When orthorhombic Ni6B2As (Immm, No. 71) is calculated with r2SCAN meta-GGA, the average QTAIM atomic volume of Ni is 10.0 Å^3, the average QTAIM atomic volume of B is 6.9 Å^3 and the average QTAIM atomic volume of As is 13.4 Å^3.

When Gd5Pd2O12 (C2/m) is calculated with r2SCAN meta-GGA, the Gd 5d PDOS per atom integrated over occupied states is 1.2, the normalized first moment of the occupied Gd 5d projected density of states about EF is -2.38 eV, the Gd 4f PDOS per atom integrated over occupied states is 7.1, the normalized first moment of the occupied Gd 4f projected density of states about EF is -2.28 eV, the Pd 4d PDOS per atom integrated over occupied states is 7.8 and the normalized first moment of the occupied Pd 4d projected density of states about EF is -4.01 eV.

When Ba2Sb (I4/mmm) is calculated with r2SCAN+rVV10, the total DOS at the Fermi energy calculated with SOC is 0.44 per eV per atom.

When monoclinic CoRuTe4 (P21/c, No. 14) is calculated with r2SCAN meta-GGA, the EFG Vzz (Co) is -3.23 ×10²¹ V/m², the asymmetry parameter of the electric field gradient at Co is 0.15, the abs(CQ) for Co is 32.8 MHz, the highest zero-field quadrupole resonance frequency of the Co nuclei is 7.02 MHz, the EFG Vzz (Ru) is -4.82 ×10²¹ V/m² and the asymmetry parameter of the electric field gradient at Ru is 0.40.

When cubic Bi3Ir3O11 (Pn-3, No. 201) is calculated with r2SCAN meta-GGA, the calculated energy gap is 0.0 eV.

When tetragonal LaPd5InP2 (P4/mmm, No. 123) is calculated with r2SCAN meta-GGA, the perceptual lightness L* is 79, the CIELAB a* is 3, the CIELAB b* is 7 and the chroma C* is 8.

We ran r2SCAN meta-GGA on tetragonal Sc2ZrIr9 (P4/mmm, No. 123) and found that its reflection dip wavelength λ_dip is 450 nm and its dip reflectance is 46 %.

When 5H-CaAlSi (P-6m2, No. 187) is calculated with r2SCAN meta-GGA, the elastic modulus c11 is 150 GPa, the elastic modulus c12 is 58.0 GPa, the elastic modulus c13 is 24.7 GPa, the elastic modulus c33 is 69.0 GPa and the elastic modulus c44 is 42.4 GPa.

We ran HSE06 hybrid DFT on monoclinic MgAlF5 (C2/c, No. 15) and found that its calculated minimum direct band gap is 9.51 eV and its calculated Eg (with SOC) is 9.51 eV.

We ran r2SCAN meta-GGA on Hf4VN4 (I4/m) and found that its calculated Eg (with SOC) is 0.00 eV.

When rhombohedral BaRhAg2In4 (R-3m, No. 166) is calculated with r2SCAN meta-GGA, the formation energy from the elements is -0.3 eV atom⁻¹.

When tetragonal TaW5Mo4 (P4/mmm, No. 123) is calculated with r2SCAN meta-GGA, the elastic modulus c11 is 509 GPa, the elastic modulus c12 is 182 GPa, the elastic modulus c13 is 182 GPa, the elastic modulus c33 is 502 GPa, the elastic modulus c44 is 122 GPa and the elastic modulus c66 is 122 GPa.

When Ba5SiSb2 (Pnma) is calculated with r2SCAN+rVV10, the bulk modulus B is 27 GPa.

We ran r2SCAN meta-GGA on hexagonal Zn5Ga (P-62m, No. 189) and found that its ħω_p (intraband, unscreened) is 8.15 eV, its minimum unscreened plasma energy over polarizations is 7.29 eV, its lowest plasmon energy ħω_pl is 12.67 eV, its Q_LSP (−ε′/ε″) at 633 nm is 0.32, its solar energy absorption of an opaque layer is 22 % and its luminous transmittance T_lum for a 10 nm thin film is 7 %.

We ran r2SCAN meta-GGA on rhombohedral Ca2Au3Sn2 (R-3m, No. 166) and found that its reflection dip wavelength λ_dip is 660 nm and its dip reflectance is 57 %.

Measurements on SrRuO3 (Pnma) find a plasma energy of 3.41 eV (film, Drude-Lorentz fit to ellipsometry). We ran r2SCAN meta-GGA on rhombohedral SrRuO3 (R-3c, No. 167) and found that its ħω_p (intraband, unscreened) is 3.03 eV, its minimum unscreened plasma energy over polarizations is 2.97 eV, its lowest plasmon energy ħω_pl is 1.21 eV, its extent of the optically clear region above the plasmon energy is 0.00 eV, its solar energy absorption of an opaque layer is 68 % and its luminous transmittance T_lum for a 10 nm thin film is 73 %.

When hexagonal Mg3RuIr2Sn3 (P-62m, No. 189) is calculated with r2SCAN meta-GGA, the volume per atom is 18 Å^3/atom.

When orthorhombic Cr6RhIr5 (Immm, No. 71) is calculated with r2SCAN meta-GGA, the density of states at the Fermi level is 1.24 per eV per atom.

We ran r2SCAN meta-GGA on monoclinic Sc6GeP2S3 (C2/m, No. 12) and found that its imaginary part of the interband dielectric function at 3 eV is 8.0 and its imaginary part of the interband dielectric function at 5 eV is 7.1.

We ran r2SCAN shifted to the HSE06 gap on Bi2Cu(SeO3)4 (P21/c) and found that its n (λ = 589 nm, E nearly ⊥ bc) is 1.95, its n (E ∥ b, λ = 589 nm) is 1.96 and its refractive index (589 nm, 4° from c) is 2.03.

In experiments on MgZnF4 (phase not stated), the refractive index is 1.4 (single crystal, at 589 nm, in the basal plane) and the refractive index is 1.41 (single crystal, at 589 nm, along c). We ran r2SCAN shifted to the HSE06 gap on MgZnF4 (Pnc2) and found that its index of refraction along a at a wavelength of 589 nm is 1.45, its n (E ∥ b, λ = 589 nm) is 1.44 and its refractive index nc at 589 nm is 1.45.

When Cs5AuO2(CO3) (Pmm2) is calculated with r2SCAN+rVV10, the energy above the ground-state hull is 62 meV per atom, the cohesive energy (E_coh) is 3.97 eV atom⁻¹, the density is 4.86 g/cm^3 and the ΔHf (incl. SOC) is -1.500 eV atom⁻¹.

We ran r2SCAN meta-GGA on Mg6Zn2Sn (Immm) and found that its ħω_p (intraband, unscreened) is 5.34 eV, its minimum unscreened plasma energy over polarizations is 4.65 eV, its lowest plasmon energy ħω_pl is 11.82 eV, its Q_LSP (−ε′/ε″) at 633 nm is 1.1, its solar energy absorption of an opaque layer is 20 % and its luminous transmittance T_lum for a 10 nm thin film is 16 %.

When ThGeSe (I4/mmm) is calculated with r2SCAN meta-GGA, the normalized first moment of the occupied Ge 4p projected density of states about EF is -2.26 eV, the Se 4p PDOS per atom integrated over occupied states is 4.4 and the normalized first moment of the occupied Se 4p projected density of states about EF is -3.71 eV.

We ran r2SCAN meta-GGA on YCo2Ga3 (P6/mmm) and found that its reflection dip wavelength λ_dip is 490 nm and its dip reflectance is 36 %.

When triclinic Rb4TiO4 (P-1, No. 2) is calculated with r2SCAN shifted to the HSE06 gap, the refractive index extrapolated to infinite wavelength is 1.70, the electronic contribution to the dielectric constant is 2.90, the real part of the complex refractive index at 589 nm is 1.73, the optical birefringence (λ → ∞) is 0.015, the Δn(589 nm) is 0.015 and the constringence is 36.

When monoclinic TaV2N (C2/m, No. 12) is calculated with r2SCAN meta-GGA, the mean atoms-in-molecules (AIM) charge on Ta is 0.47 e, the mean atoms-in-molecules (AIM) charge on V is 0.66 e and the mean atoms-in-molecules (AIM) charge on N is -1.79 e.

When hexagonal Mg3Pt2Sn2 (P63/mmc, No. 194) is calculated with r2SCAN meta-GGA, the formation energy from the elements is -0.6 eV atom⁻¹.

When In6IBr5 (C2/m) is calculated with HSE06 hybrid DFT, the calculated energy gap is 1.1 eV.

We ran r2SCAN+rVV10 on CsIn2ZrCl8 (P-1) and found that its Zr–Cl nearest-neighbor distance is 2.46 Å, its In–Cl nearest-neighbor distance is 2.60 Å and its Cs–Cl nearest-neighbor distance is 3.47 Å.

We ran r2SCAN+rVV10 on triclinic C13H18N2O3Sn (P-1, No. 2) and found that its average QTAIM atomic volume of N is 14.1 Å^3, its average QTAIM atomic volume of H is 6.5 Å^3, its average QTAIM atomic volume of Sn is 13.1 Å^3, its average QTAIM atomic volume of C is 9.7 Å^3 and its average QTAIM atomic volume of O is 14.0 Å^3.

We ran r2SCAN meta-GGA on La7Al (Fm-3m) and found that its EFG Vzz (Al) is 0.00 ×10²¹ V/m².